Simulation summary

EuOsGa3 (Pm-3m) by PBE+U -> enthalpy of formation -0.25 eV atom⁻¹
Ag6Au2In (Immm, No. 71) by r²SCAN+rVV10 -> enthalpy of formation -0.08 eV atom⁻¹
Ba3CoV2O9 (P-3m1, No. 164) by r2SCAN -> enthalpy of formation -2.77 eV atom⁻¹
CdAlH5 (Immm, No. 71) by PBEsol -> enthalpy of formation 0.14 eV atom⁻¹
Sn3O (R32) by MACE-MPA-0 (machine-learned potential) (remark: doubtful: it relaxed to a cell whose proportions differ from the given one's by over 8%) -> enthalpy of formation -0.44 eV atom⁻¹
Ti2Co8Zn3InGa2 (I4/mmm, No. 139) by PET-OMat-S (machine-learned potential) -> enthalpy of formation -0.22 eV atom⁻¹
FeNi9Li2 (P4/mmm, No. 123) by r2SCAN -> enthalpy of formation -0.01 eV atom⁻¹
LuPd4 (I4/m) by HSE06 -> enthalpy of formation -0.84 eV atom⁻¹
Sn3TaTeSe7 (Pm) by r²SCAN+D3(BJ) -> enthalpy of formation -0.48 eV atom⁻¹
TiAg (Pm-3m, No. 221) by PBEsol -> enthalpy of formation 0.12 eV atom⁻¹; vs experimental value: TiAg (P4/nmm): formation enthalpy = -3.199 kJ/mol (powder, direct synthesis calorimetry)
Cu2In3Bi (Fmm2, No. 42) by PET-OMat-S (machine-learned potential) -> enthalpy of formation 0.05 eV atom⁻¹
Zr3NbTa6Si8 (P1, No. 1) by r2SCAN -> enthalpy of formation -0.79 eV atom⁻¹
MgGa2SnO6 (P-3m1, No. 164) by MS2 (remark: doubtful: it includes the strain energy of another functional's geometry) -> enthalpy of formation -2.07 eV atom⁻¹
Sr4Rh2Au2CN (I4/mmm, No. 139) by HSE06 -> enthalpy of formation -0.53 eV atom⁻¹
InLiO2 (P63/mmc, No. 194) by LDA -> enthalpy of formation -1.87 eV atom⁻¹
VWMoMn (P-43m, No. 215) by MACE-MPA-0 (machine-learned potential) -> enthalpy of formation -0.07 eV atom⁻¹